monoclinic NiTeO4 (P21/c), (11-1) facet; r2SCAN+U; ionization energy 7.57 eV
rhombohedral HgGa4Sb4Te (R3m), (11-20) facet; r2SCAN+rVV10; ionization energy 4.84 eV
chalcopyrite AgAlTe2, (110) facet; DFT (r2SCAN); ionization energy 5.62 eV
tetragonal TlLaF4 (P4/mmm), (001) facet; DFT (r2SCAN); ionization energy 6.41 eV
orthorhombic Mg3Sn2O7 (Cmc21), (100) facet; DFT (r2SCAN); ionization energy 5.82 eV
tetragonal CuBe2GaS4 (I-42m), (102) facet; DFT (r2SCAN); ionization energy 5.31 eV
zincblende GaP (F-43m), (110) facet; r2SCAN+rVV10; ionization energy 5.55 eV; vs measured: ionisation energy 6.01 eV ((110) face)
tetragonal Ba2Zn3As2O2 (I4/mmm), (105) facet; DFT (r2SCAN); ionization energy 3.38 eV
orthorhombic La3AlO6 (Cmc21), (110) facet; DFT (r2SCAN); ionization energy 4.77 eV
orthorhombic BaSeO4 (Pnma), (210) facet; DFT (r2SCAN); ionization energy 7.56 eV
zincblende ZnSe, (110) facet; DFT (r2SCAN); ionization energy 5.94 eV; vs measured: ionisation energy 6.82 eV ((110) face, photothreshold)
chalcopyrite MgGeAs2, (110) facet; r2SCAN+rVV10; ionization energy 5.44 eV
chalcopyrite GaAlAs2 (I-42d), (102) surface; r2SCAN+rVV10; ionization energy 5.42 eV
stannite-type Cu2HgSiTe4, (001) facet; r2SCAN+rVV10; ionization energy 4.77 eV
Ba3Ga4O9 (P-1), (100) surface; DFT (r2SCAN); ionization energy 4.76 eV
Mg2ZnSe2S (Cmc21), (110) surface; DFT (r2SCAN); ionization energy 6.50 eV